Computed values

Cr2VAs2I2 (C2/m), +1.6% uniaxial strain along [001]
functional: MACE-MPA-0 (machine-learned potential)
cell volume per atom: 24.4 Å^3/atom

W$_3$MoS$_3$Se$_5$ (P3m1), -3.6% (0001) biaxial strain
functional: CHGNet 0.3.0+D3(BJ) (machine-learned potential)
cell volume per atom: 18.1 Å^3/atom

AuCuSn$_8$ (C222), +2% uniaxial strain parallel to [100]
functional: PBEsol
cell volume per atom: 24.2 Å^3/atom

HfNbZrTiO8 (I-4), +3.6% biaxial strain in the (001) plane
functional: SevenNet-l3i5 (machine-learned potential)
cell volume per atom: 11.8 Å^3/atom

Nb$_3$MoRu$_5$Co$_3$ (Pmm2)
functional: LDA
cell volume per atom: 13.4 Å^3/atom

Cd4Te3Se (P-43m)
functional: PBEsol
cell volume per atom: 32.7 Å^3/atom

Sc$_5$Al$_2$N$_7$ (R$\bar{3}$m), +3% uniaxial strain parallel to [11$\bar{2}$0]
functional: PBE
cell volume per atom: 10.8 Å^3/atom

AuCrS₂ (R-3m, no. 166)
functional: PET-OMat-S (machine-learned potential)
cell volume per atom: 19.4 Å^3/atom
measured: AuCrS2 (R3m): volume = 18.78 Å³/atom (diffraction)

WS$_2$ (P6$_3$/mmc)
functional: GFN1-xTB (tight binding)
cell volume per atom: 17.1 Å^3/atom
measured: volume = 17.68 Å³/atom (diffraction)

ordered Hg$_{0.5}$Zn$_{0.5}$S (P6$_3$mc)
functional: PBE
cell volume per atom: 23.4 Å^3/atom

NiS (P6$_3$/mmc)
functional: PBEsol
cell volume per atom: 14.8 Å^3/atom
measured: NiS (R3m): volume = 13.96 Å³/atom (diffraction)

La2HfN2Te2 (P-6m2)
functional: MACE-MPA-0 (machine-learned potential)
cell volume per atom: 23.3 Å^3/atom